KEuGeS4 (P21): calculated and measured properties

Volume. Calculations give 25.29 Å³/atom with PBEsol, 27.34 Å³/atom with PBE, 26.42 Å³/atom with r2SCAN, 26.89 Å³/atom with LAK, 26.59 Å³/atom with PBE0, 25.57 Å³/atom with r²SCAN+rVV10, 26.66 Å³/atom with HSE06, 29.53 Å³/atom with RPBE, 28.33 Å³/atom with B3LYP, 25.75 Å³/atom with optB88-vdW, 24.33 Å³/atom with HSE06+D3, 25.08 Å³/atom with vdW-DF3-opt2, 23.27 Å³/atom with LDA and 28.18 Å³/atom with vdW-DF2. Measurements give 25.33 Å³/atom (167 K, diffraction).

Band gap. Calculations give 0.00 eV with vdW-DF3-opt2, 0.00 eV with revPBE+D3, 0.00 eV with r2SCAN, 1.74 eV with PBE0, 0.97 eV with HSE06+D3, 0.00 eV with RPBE, 0.00 eV with vdW-DF-cx, 0.00 eV with PBE, 0.00 eV with LDA, 0.00 eV with optB88-vdW, 0.00 eV with optB86b-vdW, 0.00 eV with vdW-DF2, 0.00 eV with r²SCAN+D4 and 0.78 eV with HSE06. Measurements give 1.71 eV.